Computed values

vdW-DF-cx gives NbRuZn (P63/mmc) a V/N of 14.8 Å3/atom.
HISS predicts that Ru2AlP (#123) has a theoretical energy band gap of 0.00 eV.
WC predicts that Fe5Co (P-62m) has a DOS within ~0.4 eV of E_F of 1.372 states/eV per atom.
vdW-DF3-opt1 gives TaNb2S2Se4 (#156) (lattice fixed to that of TaPt2S2Se4) a theoretical energy band gap of 0.00 eV.
DFT-r2SCAN gives AuAsS (Pnma) (on the lattice of CuAsS) a DOS within ~0.4 eV of E_F of 0.172 states/eV per atom.
As measured, Cu2GeTe3 (Imm2) has a = 4.212 Å (X-ray powder diffraction, on the paper's own axes). As measured, unstrained Cu2GeTe3 (cubic, F-43m) has a density of 6.14 g/cm³. DFT-r2SCAN predicts that Cu2GeTe3 (#44) (-1% isotropic strain within the (010) plane) has a length of lattice vector a of 4.245 Å, a lattice parameter b of 12.74 Å, a unit-cell edge length c of 5.873 Å, a ρ of 6.092 g cm⁻³, an average nearest-neighbour interatomic distance of 2.554 Å and a minimum first-shell coordination distance d_min of Cu of 2.539 Å.
HSE12 gives GeTiO4 (#9) (+1% isotropic strain within the (100) plane) a V/N of 21.8 Å3/atom.
r2SCAN+D3(BJ) gives ordered LiGa0.5Al0.5Se2 (#121) a V/N of 22.6 Å3/atom.